{"formula": "monoclinic Mg2SiGeO6", "sg": "#8", "xc": "PBEsol", "density [g/cm³]": 3.795, "mean distance to the nearest neighbour [Å]": 1.777, "lattice constant a [Å]": 12.91, "lattice constant b [Å]": 2.898, "lattice constant c [Å]": 5.868, "β of the conventional cell [°]": 102.1}
{"formula": "monoclinic Hf4Co2Ni2Si5Ge3", "sg": "#8", "xc": "r2SCAN", "density [g/cm³]": 9.443, "mean distance to the nearest neighbour [Å]": 2.426, "lattice constant a [Å]": 10.63, "lattice constant b [Å]": 7.656, "lattice constant c [Å]": 6.277, "β of the conventional cell [°]": 115.9}
{"formula": "AgGaSO", "sg": "I212121", "xc": "HSE06", "density [g/cm³]": 5.349, "mean distance to the nearest neighbour [Å]": 2.119, "lattice constant a [Å]": 5.216, "lattice constant b [Å]": 5.896, "lattice constant c [Å]": 9.111, "mean distance from S to its 4 nearest neighbours [Å]": 2.400}
{"formula": "triclinic YGaI2Cl2", "sg": "#2", "xc": "rVV10", "density [g/cm³]": 3.804, "mean distance to the nearest neighbour [Å]": 2.838, "lattice constant a [Å]": 7.767, "lattice constant b [Å]": 7.981, "lattice constant c [Å]": 8.423, "mean distance from I to its 3 nearest neighbours [Å]": 3.163}
{"formula": "orthorhombic MgCdPt4Ga2", "sg": "#65", "xc": "r2SCAN", "density [g/cm³]": 14.21, "mean distance to the nearest neighbour [Å]": 2.747, "lattice constant a [Å]": 5.768, "lattice constant b [Å]": 7.391, "lattice constant c [Å]": 5.793, "mean distance from Mg to its 12 nearest neighbours [Å]": 2.790}
{"formula": "Sc3In3Sb2Te4", "sg": "P-1", "xc": "r2SCAN", "density [g/cm³]": 5.815, "mean distance to the nearest neighbour [Å]": 2.955, "lattice constant a [Å]": 7.391, "lattice constant b [Å]": 7.483, "lattice constant c [Å]": 7.646, "mean distance from Sc to its 6 nearest neighbours [Å]": 3.002}
{"formula": "trigonal Ti2SiF2", "sg": "#164", "xc": "r²SCAN+D3(BJ)", "density [g/cm³]": 4.288, "mean distance to the nearest neighbour [Å]": 2.197, "mean distance from Si to its 6 nearest neighbours [Å]": 2.672}
{"formula": "VPt8", "sg": "I4/mmm", "xc": "r2SCAN", "density [g/cm³]": 19.87, "mean distance to the nearest neighbour [Å]": 2.704, "lattice constant a [Å]": 8.331, "lattice constant c [Å]": 3.881, "mean distance from Pt to its 12 nearest neighbours [Å]": 2.773}
{"formula": "monoclinic In2AlGa2P4As", "sg": "#8", "xc": "r2SCAN", "density [g/cm³]": 4.332, "mean distance to the nearest neighbour [Å]": 2.410, "lattice constant a [Å]": 20.80, "lattice constant b [Å]": 4.006, "lattice constant c [Å]": 5.689, "β of the conventional cell [°]": 105.9}
{"formula": "YAP (YAlO3)", "measured": "density 5.35 g/cm³ (perovskite, from unit-cell volume), a = 5.329, b = 7.37, c = 5.178 Å (single crystal, single-crystal X-ray diffraction, on the paper's own axes)", "xc": "HSE06", "density [g/cm³]": 5.374, "mean distance to the nearest neighbour [Å]": 1.970, "lattice constant a [Å]": 5.328, "lattice constant b [Å]": 7.360, "lattice constant c [Å]": 5.166, "mean distance from Al to its 6 nearest neighbours [Å]": 1.908}
{"formula": "InAl2N3", "sg": "Pmn21", "xc": "HSE06", "density [g/cm³]": 4.912, "mean distance to the nearest neighbour [Å]": 1.922, "lattice constant a [Å]": 3.213, "lattice constant b [Å]": 9.831, "lattice constant c [Å]": 4.512, "mean distance from Al to its 4 nearest neighbours [Å]": 1.912}
{"formula": "Pb2HgSnTeSe3", "sg": "Pm", "xc": "r2SCAN", "density [g/cm³]": 7.773, "mean distance to the nearest neighbour [Å]": 2.892, "lattice constant a [Å]": 7.640, "lattice constant b [Å]": 4.298, "lattice constant c [Å]": 7.707, "β of the conventional cell [°]": 112.0}
{"formula": "orthorhombic Cu3AgMo2Te8", "sg": "#22", "xc": "r²SCAN+rVV10", "density [g/cm³]": 6.149, "mean distance to the nearest neighbour [Å]": 2.573, "lattice constant a [Å]": 11.50, "lattice constant b [Å]": 11.81, "lattice constant c [Å]": 12.03, "mean distance from Cu to its 6 nearest neighbours [Å]": 2.672}
{"formula": "Mg3CdTi4N8", "sg": "P1", "xc": "HSE06", "density [g/cm³]": 4.003, "mean distance to the nearest neighbour [Å]": 1.963, "lattice constant a [Å]": 5.200, "lattice constant b [Å]": 5.768, "lattice constant c [Å]": 6.762, "mean distance from Cd to its 4 nearest neighbours [Å]": 2.248}
{"formula": "Ac4Cd4AsP3O4", "sg": "I4mm", "xc": "r2SCAN", "density [g/cm³]": 7.662, "mean distance to the nearest neighbour [Å]": 2.594, "lattice constant a [Å]": 6.053, "lattice constant c [Å]": 18.81, "mean distance from P to its 4 nearest neighbours [Å]": 2.701, "mean distance from As to its 4 nearest neighbours [Å]": 2.764}
{"formula": "orthorhombic Mo3W5Cr", "sg": "#44", "xc": "r2SCAN", "density [g/cm³]": 15.13, "mean distance to the nearest neighbour [Å]": 2.688, "lattice constant a [Å]": 3.137, "lattice constant b [Å]": 9.386, "lattice constant c [Å]": 9.387, "mean distance from Mo to its 8 nearest neighbours [Å]": 2.717}
{"formula": "monoclinic Fr3HBrF", "sg": "#12", "xc": "HSE06", "density [g/cm³]": 5.285, "mean distance to the nearest neighbour [Å]": 3.208, "lattice constant a [Å]": 23.94, "lattice constant b [Å]": 4.723, "lattice constant c [Å]": 9.090, "β of the conventional cell [°]": 109.9}
{"formula": "orthorhombic Fe5CoPd3Pt", "sg": "#25", "xc": "r2SCAN", "density [g/cm³]": 10.59, "mean distance to the nearest neighbour [Å]": 2.586, "lattice constant a [Å]": 2.735, "lattice constant b [Å]": 3.577, "lattice constant c [Å]": 13.66, "mean distance from Pt to its 12 nearest neighbours [Å]": 2.691}
{"formula": "hexagonal Zr3Ti3GaBi2", "sg": "#189", "xc": "r2SCAN", "density [g/cm³]": 8.047, "mean distance to the nearest neighbour [Å]": 2.759, "lattice constant a [Å]": 7.347, "lattice constant c [Å]": 3.995, "mean distance from Bi to its 9 nearest neighbours [Å]": 2.990}
{"formula": "hexagonal Mg4ZnNi3O8", "sg": "#187", "xc": "r2SCAN", "density [g/cm³]": 4.415, "mean distance to the nearest neighbour [Å]": 2.001, "lattice constant a [Å]": 6.961, "lattice constant c [Å]": 4.183, "mean distance from Zn to its 4 nearest neighbours [Å]": 2.065, "mean distance from Ni to its 4 nearest neighbours [Å]": 2.019}
{"formula": "monoclinic Al2Ga2N3P", "sg": "#6", "xc": "r2SCAN", "density [g/cm³]": 4.274, "mean distance to the nearest neighbour [Å]": 1.967, "lattice constant a [Å]": 5.393, "lattice constant b [Å]": 3.315, "lattice constant c [Å]": 5.788, "β of the conventional cell [°]": 90.17}
{"formula": "triclinic Cs2KRbIn4O4", "sg": "#1", "xc": "HSE06", "density [g/cm³]": 4.721, "mean distance to the nearest neighbour [Å]": 2.451, "lattice constant a [Å]": 7.184, "lattice constant b [Å]": 7.268, "lattice constant c [Å]": 7.503, "mean distance from Rb to its 3 nearest neighbours [Å]": 3.042}
{"formula": "monoclinic Mn2Ru5RhGa4", "sg": "#8", "xc": "r2SCAN", "remark": "not the ground state", "density [g/cm³]": 10.27, "mean distance to the nearest neighbour [Å]": 2.563, "lattice constant a [Å]": 8.469, "lattice constant b [Å]": 6.019, "lattice constant c [Å]": 6.671, "β of the conventional cell [°]": 108.5}
{"formula": "monoclinic Ag10AlCd", "sg": "#12", "xc": "r2SCAN", "density [g/cm³]": 9.727, "mean distance to the nearest neighbour [Å]": 2.859, "lattice constant a [Å]": 9.662, "lattice constant b [Å]": 8.764, "lattice constant c [Å]": 4.997, "β of the conventional cell [°]": 100.6}
{"formula": "MoW2Pt12", "sg": "I4/m", "xc": "r2SCAN", "density [g/cm³]": 20.34, "mean distance to the nearest neighbour [Å]": 2.743, "lattice constant a [Å]": 6.248, "lattice constant c [Å]": 11.73, "mean distance from Mo to its 12 nearest neighbours [Å]": 2.774, "mean distance from W to its 12 nearest neighbours [Å]": 2.770}
{"formula": "orthorhombic Co6CuAg", "sg": "#25", "xc": "r2SCAN", "density [g/cm³]": 9.281, "mean distance to the nearest neighbour [Å]": 2.455, "lattice constant a [Å]": 4.114, "lattice constant b [Å]": 5.186, "lattice constant c [Å]": 4.402, "mean distance from Ag to its 12 nearest neighbours [Å]": 2.606}
{"formula": "tetragonal Hg4Ag4Pd", "sg": "#139", "xc": "r2SCAN", "density [g/cm³]": 12.88, "mean distance to the nearest neighbour [Å]": 2.866, "lattice constant a [Å]": 8.958, "lattice constant c [Å]": 4.306, "mean distance from Ag to its 12 nearest neighbours [Å]": 2.984, "mean distance from Pd to its 12 nearest neighbours [Å]": 2.928}
{"formula": "cubic Ti4HF7", "sg": "#215", "xc": "PBEsol", "density [g/cm³]": 4.195, "mean distance to the nearest neighbour [Å]": 2.165, "lattice constant a [Å]": 5.050, "mean distance from H to its 4 nearest neighbours [Å]": 2.121, "mean distance from F to its 4 nearest neighbours [Å]": 2.197}
{"formula": "orthorhombic Pb5STe3Se", "sg": "#44", "xc": "HSE06", "density [g/cm³]": 7.964, "mean distance to the nearest neighbour [Å]": 3.111, "lattice constant a [Å]": 4.469, "lattice constant b [Å]": 6.363, "lattice constant c [Å]": 22.44, "mean distance from Se to its 6 nearest neighbours [Å]": 3.142}
{"formula": "tetragonal Pt4Ni3PdAu4Ga4", "sg": "#107", "xc": "r2SCAN", "density [g/cm³]": 15.23, "mean distance to the nearest neighbour [Å]": 2.566, "lattice constant a [Å]": 5.769, "lattice constant c [Å]": 13.95, "mean distance from Pd to its 13 nearest neighbours [Å]": 2.751, "mean distance from Ni to its 13 nearest neighbours [Å]": 2.727}
{"formula": "monoclinic PdTa2S4Te2", "sg": "#12", "xc": "r²SCAN+D3(BJ)", "density [g/cm³]": 7.187, "mean distance to the nearest neighbour [Å]": 2.465, "lattice constant a [Å]": 12.90, "lattice constant b [Å]": 3.326, "lattice constant c [Å]": 10.07, "β of the conventional cell [°]": 114.4}
{"formula": "Hf3Cr3As2P", "sg": "P-6", "xc": "r2SCAN", "density [g/cm³]": 10.76, "mean distance to the nearest neighbour [Å]": 2.521, "lattice constant a [Å]": 6.726, "lattice constant c [Å]": 3.436, "mean distance from P to its 6 nearest neighbours [Å]": 2.572, "mean distance from As to its 6 nearest neighbours [Å]": 2.536}